Q: What does PET-OMAD-S (machine-learned potential) give for Y6AlGaSe4 (C2/m, no. 12) (+0.5% biaxial strain in the (001) plane)?
A: The lowest optical phonon at the zone centre (negative if imaginary) is 65.25 cm⁻¹.

Q: What does LDA give for CuGaC4PN3 (R3m, no. 160)?
A: The volume is 21 Å³ per atom.

Q: What does RS-DDH give for MgGeO3 (magnesium metagermanate) (C2/m, no. 12)?
A: The theoretical smallest direct gap is 5.886 eV.
Experimentally, MgGeO3 (Pbca) has an optical gap of 5.68 eV (polycrystal, 295 K, diffuse reflectance).

Task: estimate the PBEsol result for HfAu (P4/nmm, no. 129).
Answer: density of states within about 0.2 eV of the Fermi level 0.495 states/eV per atom and mean Fermi velocity 5.082 10⁵ m/s

Task: estimate the HSE06 result for Ta2TiSiC4 (P3m1, no. 156).
Answer: formation energy -0.1 eV per atom

Q: What does r2SCAN give for CsCl-type cesium iodide (at 1 GPa)?
A: The lattice constant a is 4.509 Å, the density is 4.705 g/cm³, the mean distance to the nearest neighbour is 3.905 Å, the shortest distance from Cs to its first shell of neighbours is 3.905 Å, the longest distance from Cs to its first shell of neighbours is 3.905 Å and the change in volume is -6.630 %.
As measured, CsI (CsCl type, Pm-3m) at ambient pressure has a = 4.57 Å (298 K) and a density of 4.51 g/cm³.

Task: estimate the r²SCAN+D3(BJ)-ATM result for CsK4CuO2Se (P4/mmm).
Answer: lowest optical phonon at the zone centre (negative if imaginary) 52.69 cm⁻¹, mean electronic relative permittivity 3.210 and long-wavelength refractive index (mean over directions) 1.792

Q: What does r2SCAN give for ordered Sn0.6Ge0.4 (Imm2, no. 44) (at 2 GPa) (remark: without LO-TO splitting)?
A: The highest zone-center phonon is 243 cm⁻¹.